- delafossite CuYO2 (space group R-3m): PBEsol cell volume per atom 15.1 Å³ per atom
- monoclinic SnZr2Hf3O2 (space group C2): PBEsol cell volume per atom 17.3 Å³ per atom
- orthorhombic PdPtSi2 (space group Pmn21): PET-MAD-S 1.6 (machine-learned potential) cell volume per atom 14.9 Å³ per atom
- rhombohedral AgNa3O2 (space group R-3c): PBEsol+U cell volume per atom 15.8 Å³ per atom; vs lab value: AgNa3O2 (Ibam): volume 14.68 Å³/atom (diffraction)
- trigonal WSSe (space group P-3m1): PET-OMAD-S+D3(BJ) (machine-learned potential) cell volume per atom 17.7 Å³ per atom
- Co4HfZrSi3Ge (space group Amm2): PBEsol cell volume per atom 13.4 Å³ per atom
- Cs3RbBr2I2 (space group R-3m): PBEsol cell volume per atom 49.1 Å³ per atom
- rhombohedral AlIr (space group R-3m): LAK cell volume per atom 13.5 Å³ per atom
- In2PN (space group P-4m2): RPBE cell volume per atom 21.3 Å³ per atom
- GeSi3 (space group P2/m): PET-OMAD-S (machine-learned potential) cell volume per atom 20.6 Å³ per atom
- Na5InSe2S2 (space group P21): MACE-MPA-0 (machine-learned potential) cell volume per atom 25.8 Å³ per atom
- orthorhombic Pt2RhIrO8 (space group Pmmm): MACE-MPA-0 (machine-learned potential) cell volume per atom 11.2 Å³ per atom
- rhombohedral AlY3N4 (space group R-3m): r2SCAN cell volume per atom 13.1 Å³ per atom
- trigonal Ru2SnBa3O9 (space group P-3m1): SevenNet-0 (machine-learned potential) cell volume per atom 13.9 Å³ per atom
- hexagonal Zn3SSe2 (space group P63mc): PBE cell volume per atom 22.4 Å³ per atom
- B2 ScMg: SevenNet-0 (machine-learned potential) cell volume per atom 23.3 Å³ per atom
- cubic TlLi3Te3 (space group Pm-3m): PBE cell volume per atom 31.1 Å³ per atom
- tetragonal Ge3C (space group P-4m2): PBE cell volume per atom 17.6 Å³ per atom
- monoclinic SnPb3O4 (space group Pm): PBE+D3(BJ) cell volume per atom 18.9 Å³ per atom
- tetragonal In2CdSe4 (space group I-42m): PBEsol cell volume per atom 27.9 Å³ per atom
- TiGeSi (space group C2/c): PBEsol cell volume per atom 14.6 Å³ per atom
- orthorhombic ordered Zr0.5Ti0.5O2 (space group Pmma): SevenNet-0 (machine-learned potential) cell volume per atom 13.3 Å³ per atom
- monoclinic GeCSi10 (space group Cm): GFN1-xTB (tight binding) cell volume per atom 20.2 Å³ per atom
- orthorhombic FeNi3 (space group Pmmn): EAM (force field) cell volume per atom 10.5 Å³ per atom; vs lab value: FeNi3 (Pm-3m): volume 11.14 Å³/atom (diffraction)
- GeAlAsSe (space group P4/mmm): PET-OMAD-S (machine-learned potential) cell volume per atom 19.4 Å³ per atom
- CdH2 (space group Fm-3m): PET-MAD-S 1.6 (machine-learned potential) cell volume per atom 10.4 Å³ per atom
- monoclinic NaGeI3 (space group P21/m): PBE+D3(BJ) cell volume per atom 36.0 Å³ per atom
- monoclinic ordered Zn0.25Hg0.25Cd0.5Te (space group C2): PBEsol cell volume per atom 32.6 Å³ per atom
- monoclinic In3As2Sb (space group Cm): PET-OMat-S (machine-learned potential) cell volume per atom 31.8 Å³ per atom
- monoclinic Ga3TlGe4Te4 (space group Cm): PET-OMat-S+D3(BJ) (machine-learned potential) cell volume per atom 28.6 Å³ per atom
- monoclinic Bi2SbGaTe6 (space group Cm): r2SCAN+rVV10 cell volume per atom 33.0 Å³ per atom
- rhombohedral CsO3Cl (space group R3m): PBE+D3 cell volume per atom 19.8 Å³ per atom; vs lab value: volume 19.67 Å³/atom (298 K, diffraction)